tetragonal SrHg3Ga (I4mm) (lattice fixed to that of SrZn3Ga) was studied in r2SCAN meta-GGA (remark: without LO-TO splitting), where its maximum zone-center phonon frequency (no LO-TO splitting) equals 282 1/cm.
MgPt2Si (I4/mmm) was studied in PET-OMat-S (machine-learned potential) (remark: without LO-TO splitting), where its maximum zone-center phonon frequency (no LO-TO splitting) equals 319 1/cm.
cubic Mn2CoGe (F-43m) (sheared by +4.5% between the [110] and [001] axes) was studied in DFT (PBEsol) (remark: doubtful; without LO-TO splitting), where its maximum zone-center phonon frequency (no LO-TO splitting) equals 289 1/cm.
Within r2SCAN meta-GGA, rhombohedral MgHgS2 (R-3m) (remark: without LO-TO splitting) is found to have a maximum zone-center phonon frequency (no LO-TO splitting) of 389 1/cm.
tetragonal ZrRuAuZn (I-4m2) was studied in MACE-MPA-0 (machine-learned potential) (remark: without LO-TO splitting), where its maximum zone-center phonon frequency (no LO-TO splitting) equals 195 1/cm.
Within DFT (PBEsol), rhombohedral PdPt2As2 (R-3m) (lattice fixed to that of PdPt2Sb2) (remark: without LO-TO splitting) is found to have a maximum zone-center phonon frequency (no LO-TO splitting) of 186 1/cm.
Within SevenNet-l3i5 (machine-learned potential), Sc4Ir3 (R-3m) (remark: without LO-TO splitting) is found to have a maximum zone-center phonon frequency (no LO-TO splitting) of 227 1/cm.
Within HSE12s, rhombohedral SrCO3 (R3m) (remark: without LO-TO splitting) is found to have a maximum zone-center phonon frequency (no LO-TO splitting) of 1525 1/cm. As measured, SrCO3 (Pnma) has a highest zone-centre phonon of 1546 cm⁻¹ (298 K, Raman spectroscopy).
Within HSE06 hybrid DFT, Cd3HgSTe3 (Pm) (at 1.5 GPa) (remark: without LO-TO splitting) is found to have a maximum zone-center phonon frequency (no LO-TO splitting) of 256 1/cm.
cubic ScWF6 (Fm-3m) was studied in r2SCAN meta-GGA (remark: without LO-TO splitting), where its maximum zone-center phonon frequency (no LO-TO splitting) equals 591 1/cm.
Within DFT (PBEsol), cubic ZrAuIn (F-43m) (remark: without LO-TO splitting) is found to have a maximum zone-center phonon frequency (no LO-TO splitting) of 177 1/cm.
Within DFT (PBEsol), orthorhombic CuBiZrS4 (Imma) (remark: without LO-TO splitting) is found to have a maximum zone-center phonon frequency (no LO-TO splitting) of 343 1/cm.
Within HSE06 hybrid DFT, cubic Ru (Pm-3n) (remark: without LO-TO splitting) is found to have a maximum zone-center phonon frequency (no LO-TO splitting) of 311 1/cm.
rhombohedral ZrTi2Se6 (R-3) was studied in GFN1-xTB (tight binding) (remark: doubtful: it relaxed to a cell whose proportions differ from the given one's by over 8%; without LO-TO splitting), where its maximum zone-center phonon frequency (no LO-TO splitting) equals 246 1/cm.
monoclinic NbV3Pd8 (C2/m) was studied in PET-MAD-S 1.6 (machine-learned potential) (remark: without LO-TO splitting), where its maximum zone-center phonon frequency (no LO-TO splitting) equals 232 1/cm.
Within DFT (PBEsol), trigonal NbMoAs2 (P3m1) (remark: without LO-TO splitting) is found to have a maximum zone-center phonon frequency (no LO-TO splitting) of 298 1/cm.
monoclinic MgCd2Zn4O7 (Cm) (+0.5% equibiaxial strain in (001)) was studied in r2SCAN meta-GGA (remark: without LO-TO splitting), where its maximum zone-center phonon frequency (no LO-TO splitting) equals 557 1/cm.
Within DFT (PBEsol), cubic TaCr2Mn (F-43m) (remark: without LO-TO splitting) is found to have a maximum zone-center phonon frequency (no LO-TO splitting) of 282 1/cm.
Within PET-MAD-S 1.6 (machine-learned potential), tetragonal Ca2Sn2AsP (P4mm) (remark: without LO-TO splitting) is found to have a maximum zone-center phonon frequency (no LO-TO splitting) of 340 1/cm.
Within DFT (PBEsol), rhombohedral Zn4S3Te (R3m) (uniaxial [0001] strain of -4.5%) (remark: without LO-TO splitting) is found to have a maximum zone-center phonon frequency (no LO-TO splitting) of 349 1/cm.
tetragonal InBSb2 (P-4m2) (uniaxial [100] strain of -2%) was studied in r2SCAN meta-GGA (remark: without LO-TO splitting), where its maximum zone-center phonon frequency (no LO-TO splitting) equals 507 1/cm.
tetragonal Ag4SnSb (P4/mmm) (+1% equibiaxial strain in (110)) was studied in r2SCAN meta-GGA (remark: without LO-TO splitting), where its maximum zone-center phonon frequency (no LO-TO splitting) equals 141 1/cm.
rhombohedral MgZn3S2Te2 (R3m) was studied in DFT (PBEsol) (remark: without LO-TO splitting), where its maximum zone-center phonon frequency (no LO-TO splitting) equals 328 1/cm.
monoclinic CoAlSi (P21/m) was studied in r2SCAN meta-GGA (remark: without LO-TO splitting), where its maximum zone-center phonon frequency (no LO-TO splitting) equals 460 1/cm.
Within r2SCAN meta-GGA, tetragonal Ga2Se3 (I41md) (+1.2% equibiaxial strain in (001)) (remark: without LO-TO splitting) is found to have a maximum zone-center phonon frequency (no LO-TO splitting) of 300 1/cm.
tetragonal Hf2PdAg (P4/mmm) (lattice fixed to that of Lu2PdAg) was studied in MACE-MPA-0 (machine-learned potential) (remark: without LO-TO splitting), where its maximum zone-center phonon frequency (no LO-TO splitting) equals 92 1/cm.
Within HSE12s, ScZn2 (P6/mmm) (remark: without LO-TO splitting) is found to have a maximum zone-center phonon frequency (no LO-TO splitting) of 213 1/cm.
rhombohedral Ti2AlC (R-3m) (-1.5% equibiaxial strain in (11-20)) was studied in HISS (remark: without LO-TO splitting), where its maximum zone-center phonon frequency (no LO-TO splitting) equals 711 1/cm.
tetragonal Zr2Sn (I4/mcm) was studied in DFT (PBEsol) (remark: without LO-TO splitting), where its maximum zone-center phonon frequency (no LO-TO splitting) equals 258 1/cm.
Within DFT (PBEsol), MgZn4SSe4 (I-4m2) (remark: without LO-TO splitting) is found to have a maximum zone-center phonon frequency (no LO-TO splitting) of 342 1/cm.
Within DFT (PBEsol), TiTa3Zr2N6 (R32) (remark: without LO-TO splitting) is found to have a maximum zone-center phonon frequency (no LO-TO splitting) of 678 1/cm.
hexagonal PbCdSSe (P63mc) (under 1 GPa) was studied in DFT-LDA (remark: without LO-TO splitting), where its maximum zone-center phonon frequency (no LO-TO splitting) equals 237 1/cm.